[HSE06] K2CdSnCl6 (space group R3): computed band gap = 3.19 eV
[HSE06] Ag5PO4F2 (space group Amm2), under uniaxial strain of +1.5% in the [100] direction: computed band gap = 1.60 eV
[AM05+SOC] NiB2SiO6 (space group R-3): computed band gap = 1.27 eV
[r2SCAN] HfMo3C2N2 (space group R-3m): computed band gap = 0.00 eV
[HISS] Hf3TiS8, 2D sheet: computed band gap = 2.01 eV
[PBEsol] Ga6Al2As5Sb3 (space group R3m), on the lattice of Ga6Al2P5Sb3: computed band gap = 0.00 eV
[HSE06+D3(BJ)] AuBr3 (space group P21/c): computed band gap = 1.39 eV
[r2SCAN] CdCl2, 2D sheet: computed band gap = 4.65 eV
[CAM-B3LYP] HfZrMo4O16 (space group Pm), (001) in-plane biaxial strain of +0.8%: computed band gap = 8.00 eV
[HSE06] LaW2Si2C (space group P4/mmm): computed band gap = 0.00 eV
[r2SCAN+D3(BJ)] SiSe2 (space group P-3m1), under uniaxial strain of -2% in the [11-20] direction: computed band gap = 0.52 eV [lab value: unstrained SiSe2 (phase not stated): band gap 2.4 eV]
[PBEsol] TaFeSb (space group P63mc), in the ZrFeSb lattice: computed band gap = 0.15 eV [lab value: unstrained TaFeSb (F-43m): band gap 0.53 eV (room-temperature FTIR reflectance)]